Computed values

(N₂O₄)(Br₂) in P1̄, #2 by r2SCAN+D4 => volume per atom 19.2 Å³ per atom
Rb₂PtC₂ in P3̄m1, #164 by DFT (r2SCAN) => volume per atom 26.3 Å³ per atom; vs observed: volume 26.08 Å³/atom (diffraction)
SrCaTl6 in P4/mmm by DFT (r2SCAN) => volume per atom 29.1 Å³ per atom
LiAu3Bi2 in R-3m by DFT (r2SCAN) => volume per atom 21.1 Å³ per atom
AgTaO₃ in R3̄c, #167 by DFT (r2SCAN) => volume per atom 12.1 Å³ per atom; vs observed: AgTaO3 (R3c): volume 12.10 Å³/atom (diffraction)
Na₂BaZn in P4mm, #99 by DFT (r2SCAN) => volume per atom 35.7 Å³ per atom
TlTaOI₄ in C2, #5 by r2SCAN+rVV10 => volume per atom 31.9 Å³ per atom
Pb(OH)Cl in P6₃mc, #186 by DFT (r2SCAN) => volume per atom 18.8 Å³ per atom; vs observed: Pb(OH)Cl (C2/m): volume 17.49 Å³/atom (diffraction)
RbBiO2 in C2/c by DFT (r2SCAN) => volume per atom 21.5 Å³ per atom
ScBeZn in Imma by DFT (PBE) => volume per atom 14.9 Å³ per atom
CaHgCl₄ in P2₁/c, #14 by r2SCAN+rVV10 => volume per atom 27.1 Å³ per atom
K₂PdH₈F₁₂ in P1̄, #2 by r2SCAN+rVV10 => volume per atom 12.0 Å³ per atom